Calculated properties

crystal	symmetry	system	functional	remark	ΔEf [eV atom⁻¹]	measured
Ta4NbC5	I4/mmm	-	r2SCAN	doubtful: it includes the strain energy of another functional's geometry	-0.7	-
Ni2Ga3Ge	Fd-3m	-	PBE	-	-0.1	-
TaSiC2	P3m1	-	PBEsol	-	0.1	-
MgPb2O3	P4mm	-	rev-vdW-DF2	-	-1.6	-
GeSi2	P3m1	-	revPBE	doubtful: it includes the strain energy of another functional's geometry	0.0	-
Pb3SiC2	P3m1	-	rVV10	-	0.6	-
In3Te4	Fd-3m	-	PBE	-	-0.2	-
ordered LiGaSe1.5Te0.5	R3m	-	optB88-vdW	doubtful: it includes the strain energy of another functional's geometry	-0.4	-
Ta4Ge3	R3m	-	PET-OMAD-S (machine-learned potential)	-	0.0	-
Mg2PtHg	P63/mmc	-	PBEsol	-	-0.4	-
ScBi2FeO6	R3	-	PBEsol	-	-1.8	-
rubidium tetrafluoroborate	P4/mbm	-	LDA	doubtful: it relaxed to a cell whose proportions differ from the given one's by over 8%	-2.7	RbBF4 (Pnma): formation enthalpy = -1880 kJ/mol
ordered Sn0.1875Si0.3125Ge0.5	Cm	Cm atomic arrangement with 46% mixed pairs	PET-OMat-S (machine-learned potential)	-	0.1	-
Zr5Te2Se2	C2/m	-	MACE-MPA-0 (machine-learned potential)	-	-1.0	-
NiZn	R-3m	starting from the CuPt-type structure	MACE-MPA-0 (machine-learned potential)	-	-0.1	-
LaMnP	P63/mmc	-	PBE	-	-0.8	-
TiCoCu	Imma	-	r2SCAN	-	-0.1	-
SnGeSi2P4	I-4	-	PBE	-	0.1	-
CdZn3O4	Cm	-	PBEsol	-	-1.3	-
ordered Sc0.5Ga0.5N	Pmmn	-	PET-MAD-S 1.6 (machine-learned potential)	-	-1.2	-
ordered PtIrGe0.5Si1.5	Pm	-	PBEsol	-	-0.7	-
silicon disulfide	Pa-3	-	PET-OMat-S+D3(BJ) (machine-learned potential)	-	-0.4	SiS2 (Ibam): formation enthalpy = -250 kJ/mol (298 K, thermochemical tables)
TaMo2B6	P6/mmm	-	PET-OMAD-S (machine-learned potential)	-	-0.5	-
ordered HgTe0.5S0.5	R-3m	-	PBE	-	0.0	-